compound & space group & method & remark & highest zone-center phonon [cm-1] & experiment \\
\hline
ZrTiN$_{2}$O & #9 & MACE-MPA-0 (machine-learned potential) & without LO-TO splitting & 737 & - \\
ZrTiPt$_{2}$Si$_{2}$ & #31 & PET-OMat-S (machine-learned potential) & without LO-TO splitting & 404 & - \\
YScInN$_{3}$ & #107 & SevenNet-l3i5 (machine-learned potential) & without LO-TO splitting & 562 & - \\
TaNbAsP & Pc & PET-MAD-S 1.6 (machine-learned potential) & without LO-TO splitting & 356 & - \\
Cd$_{2}$Zn$_{3}$Se$_{4}$Te & #44 & PET-MAD-S 1.6 (machine-learned potential) & without LO-TO splitting & 219 & - \\
NaGdSSe & R3m & SevenNet-0 (machine-learned potential) & without LO-TO splitting & 228 & - \\
YTaO$_{4}$ & #4 & GGA-PBEsol & without LO-TO splitting & 786 & YTaO4 (M fergusonite (monoclinic)): highest zone-centre phonon = 825 cm⁻¹ (Raman-active modes only, Raman spectroscopy) \\
TiPdSi$_{2}$ & #26 & GGA-PBEsol & without LO-TO splitting & 425 & - \\
AuCuSn2 & P-3m1 & GGA-PBEsol & without LO-TO splitting & 210 & - \\
BiSbTe3 & P2/m & SevenNet-l3i5+D3(BJ) (machine-learned potential) & without LO-TO splitting & 157 & BiSbTe3 (alloy, R-3m): highest zone-centre phonon = 155.5 cm⁻¹ (Raman) \\
HfTaSi2 & R-3m & GGA-PBEsol & without LO-TO splitting & 378 & - \\
Zr3Ti2VC6 & C2/m & PET-OMAD-S (machine-learned potential) & without LO-TO splitting & 698 & - \\
IrPtGeSi & P21/m & PET-OMat-S (machine-learned potential) & without LO-TO splitting & 397 & - \\
Al$_{3}$PAs$_{2}$ & #156 & GGA-PBE & without LO-TO splitting & 419 & - \\
Ga$_{4}$AlP$_{5}$ & #160 & LDA & without LO-TO splitting & 456 & - \\
Ta2AsP & Imm2 & GGA-PBE & without LO-TO splitting & 375 & - \\
Sn$_{4}$S$_{7}$Se & #6 & PET-MAD-S 1.6+D3(BJ) (machine-learned potential) & without LO-TO splitting & 345 & - \\
Ru$_{3}$RhCo$_{2}$Al$_{6}$ & #10 & MACE-MPA-0 (machine-learned potential) & without LO-TO splitting & 367 & - \\
Pt5NiSi3 & Amm2 & PET-OMat-S (machine-learned potential) & without LO-TO splitting & 415 & - \\
TiNbAlC & #186 & GGA-PBE & without LO-TO splitting & 637 & - \\
FeMoAs$_{2}$ & #31 & PET-OMat-S (machine-learned potential) & without LO-TO splitting & 294 & - \\
Co2Ni3Cu2 & R3m & EAM (force field) & without LO-TO splitting & 310 & - \\
CuGaAl & #216 & PET-OMat-S (machine-learned potential) & without LO-TO splitting & 249 & - \\
Mn$_{2}$ZnAl & #123 & GGA-PBEsol & without LO-TO splitting & 323 & - \\